## CaZrO3 (space group R-3c)
r2SCAN results
average volume per atom: 13 Å³/atom
experiment: CaZrO3 (Pm-3m): volume = 12.99 Å³/atom (diffraction)

## UPt (space group Cmcm), +3.6% biaxial strain in the (001) plane
PBEsol results
remark: doubtful: a label or description may not fit the structure that was computed
average volume per atom: 21 Å³/atom
experiment: unstrained UPt (Cmcm): volume = 21.93 Å³/atom (diffraction)

## C3 Sc4 (space group I$\bar{4}$3d), (001) in-plane biaxial strain of +1.5%
HSE06 results
average volume per atom: 14 Å³/atom

## Pb1 Pd2 (space group P6$_{3}$/mmc)
PBEsol results
average volume per atom: 17 Å³/atom

## Au1 C2 Cr4 Ge1 (space group P$\bar{6}$m2)
HSE06 results
average volume per atom: 11 Å³/atom

## Ag8 Ga1 (space group I4/mmm)
r2SCAN results
average volume per atom: 17 Å³/atom

## CaAg6Ge2 (space group P4/mmm)
r2SCAN results
average volume per atom: 19 Å³/atom

## Pd2CoNiSb8 (space group P-1)
r2SCAN results
average volume per atom: 22 Å³/atom

## C$_{30}$H$_{18}$ (space group P2$_{1}$/c), pressurized to 4 GPa
HSE06+D3 results
average volume per atom: 8 Å³/atom
experiment: C30H18 (P21/c) at ambient pressure: volume = 9.30 Å³/atom (100 K, diffraction)

## Ca3 N6 W2 (space group I4/mmm), (001) in-plane biaxial strain of -1%
PET-OMat-S (machine-learned potential) results
average volume per atom: 14 Å³/atom

## Ni7 W1 (space group I4/mmm)
PBEsol results
average volume per atom: 11 Å³/atom

## Al1 Ce1 Ni1 (space group P$\bar{6}$2m)
r2SCAN results
average volume per atom: 18 Å³/atom

## C$_{22}$H$_{17}$N (space group C2), pressurized to 4 GPa
HSE06+D3 results
average volume per atom: 8 Å³/atom
experiment: C22H17N (C2) at ambient pressure: volume = 9.67 Å³/atom (133 K, diffraction)

## YMn2Ga2 (space group P4/nmm)
SevenNet-0 (machine-learned potential) results
average volume per atom: 18 Å³/atom

## Ca1 I1 N1 Sr1 (space group P$\bar{6}$m2), P3m1 ordering, 0% unlike pairs
r2SCAN results
average volume per atom: 25 Å³/atom

## Ba2 O4 V1 (space group I4/mmm)
PBEsol results
average volume per atom: 14 Å³/atom